When RbCo2Se2 (space group I4/mmm) is calculated with DFT (PBEsol), the elastic stiffness c13 is 31.17 GPa, the elastic stiffness c33 is 59.00 GPa, the elastic stiffness c44 is 28.76 GPa, the maximum local spin moment is 0.765 μ_B, the isotropic Poisson ratio (VRH) is 0.241 and the longitudinal acoustic velocity (polycrystalline average) is 3.825 km s⁻¹. In the lab, it shows an ordered moment of 0.59 μB (single crystal, for Co, SQUID-VSM magnetisation).

We ran DFT (PBEsol) on Ru5Co3 (space group P3m1) and found that its elastic stiffness c13 is 167.3 GPa, its elastic stiffness c33 is 544.8 GPa, its elastic stiffness c44 is 146.2 GPa, its maximum local spin moment is 1.405 μ_B, its isotropic Poisson ratio (VRH) is 0.265 and its longitudinal acoustic velocity (polycrystalline average) is 6.721 km s⁻¹.

We ran DFT (PBEsol) on Cs2CuAuCl6 (space group I4/mmm) and found that its elastic stiffness c13 is 7.14 GPa, its elastic stiffness c33 is 31.94 GPa, its elastic stiffness c44 is 8.04 GPa, its isotropic Poisson ratio (VRH) is 0.271, its longitudinal acoustic velocity (polycrystalline average) is 2.551 km s⁻¹ and its polycrystalline transverse sound velocity is 1.430 km s⁻¹.

We ran DFT (PBEsol) on Mn4CoTe6 (space group R-3) and found that its elastic stiffness c13 is 30.43 GPa, its elastic stiffness c33 is 76.07 GPa, its elastic stiffness c44 is 45.78 GPa, its highest Gamma-point phonon wavenumber of the calculated cell is 227.1 1/cm, its maximum local spin moment is 3.184 μ_B and its mixing enthalpy with respect to R-3 Co5Te6 and R-3 Mn5Te6 is 15.79 meV per atom.